compound; symmetry; system; functional; remark; calculated band gap [eV]; experiment
2H-SnS2; P-3m1; +1% biaxial strain in the (0001) plane; r²SCAN0; -; 2.81; SnS2 (P-3m1): band gap = 2.2 eV (n-type)
tetragonal mercury gallium telluride (HgGa2Te4); I-4, no. 82; in the HgIn2Te4 lattice; DFT-PBEsol; -; 0.55; -
zinc-blende GaSb; F-43m; -0.75% biaxial strain in the (110) plane; DFT-PBEsol; doubtful: the gap is so narrow that the bands may be crossed or inverted; 0.08; unstrained GaSb (F-43m): band gap = 0.67 eV (298 K)
SrZnPF; P4/nmm; -; DFT-PBE; -; 0.88; -
macedonite (PTO); -; -; DFT-HSE06; -; 2.93; -
beta-Li3N; P63/mmc; -; DFT-PBE; -; 1.29; Li3N (P6/mmm): band gap = 2.2 eV (300 K)
trigonal GaAlBAs3; P3m1, no. 156; +2% biaxial strain parallel to (11-20); HSE03; -; 0.58; -
MgGeAs2; P3m1; -; HSEsol; -; 0.00; -
2H-silicon carbide; P6_3mc, no. 186; +1.6% biaxial strain parallel to (0001); DFT-PBEsol; -; 2.25; unstrained SiC (2H, P63mc): band gap = 3.2 eV
trigonal strontium gallium tin hydride SrGaSnH; P3m1, no. 156; -; DFT (LDA); -; 0.45; -
rhombohedral potassium beryllium arsenide K4BeAs2; R-3m, no. 166; in the K4BeP2 lattice; HSE06@PBE; -; 1.79; -
cubic palladium bismuth selenide PdBiSe; P2_13, no. 198; -; rSCAN; -; 0.00; band gap = 0 eV (a metal, no gap)
xenotime yttrium orthophosphate; -; -; DFT-HSE06; -; 7.96; optical gap = 8.55 eV (powder, 7 K, exciton peak in VUV luminescence excitation spectrum)
rhombohedral NaNCO; R3m, no. 160; (0001) biaxial strain, ε∥ = +2%, ε⊥ = 0; DFT-r2SCAN; -; 4.95; -
trigonal Be-Al-Rh compound Be2AlRh3; P-3m1, no. 164; -; LAK; -; 0.00; -
cubic lithium iodide; -; (001) biaxial strain, ε∥ = +1.5%, ε⊥ = 0; mBJ; -; 5.36; unstrained LiI (NaCl structure, Fm-3m): band gap = 6.1 eV
hexagonal Mo-Ru compound MoRu3; P-6m2, no. 187; -; DFT-PBEsol; -; 0.00; -
gallium(III) arsenide (GaAs); -; external pressure of 4 GPa; GW (G₀W₀@PBEsol); -; 1.67; GaAs (sphalerite, F-43m) at ambient pressure: band gap = 1.43 eV (at Γ)
trigonal yttrium gallium nitride YGaN2; P3m1, no. 156; -; GW (G₀W₀@PBE); -; 1.64; -
trigonal InGaNAs; P3m1, no. 156; -; DFT-HSE06; -; 0.00; -
antifluorite lithium selenide; -; +1% biaxial strain parallel to (001); HSE06@PBE; -; 3.72; -
indium(III) phosphide (InP); -; uniaxial strain ∥ [110]: +2.4%, transverse dimensions constant; TPSS; -; 0.42; unstrained InP (cubic (-43m), F-43m): band gap = 1.35 eV
tetragonal AlBAs2; P-4m2, no. 115; external pressure of 4 GPa; HSE06@PBE; -; 1.23; -
vacancy-ordered double perovskite cesium tin(IV) chloride; -; external pressure of 6 GPa; DFT (LDA); -; 1.87; Cs2SnCl6 (cubic vacancy-ordered double perovskite, Fm-3m) at ambient pressure: optical gap = 3.97 eV (powder, UV-visible reflectance/absorption)
CaC2-I; I4/mmm; at 15 GPa; GW (G₀W₀@PBE); -; 2.19; -
hexagonal VTaCO; P-6m2, no. 187; -; DFT-PBEsol; -; 0.00; -
delta-titanium dihydride; -; -1.5% biaxial strain parallel to (001); DFT (LDA); -; 0.00; unstrained TiH2 (Fm-3m): band gap = 0 eV (metallic, no gap)
cubic lithium zinc germanide Li2ZnGe; F-43m, no. 216; -; DFT-PBEsol; -; 0.00; -
MgCdO2; P4/mmm; -; DFT-HSE06; -; 1.88; -
trigonal magnesium cadmium mercury sulfide MgCdHgS3; P3m1, no. 156; -; GW (G₀W₀@PBE); -; 1.33; -
orthorhombic lithium carbide LiC; Immm, no. 71; external pressure of 4 GPa; PBE+D3; -; 2.89; -
cubic Sc-Ag-Sn compound ScAgSn; F-43m, no. 216; -; DFT-r2SCAN; -; 0.00; -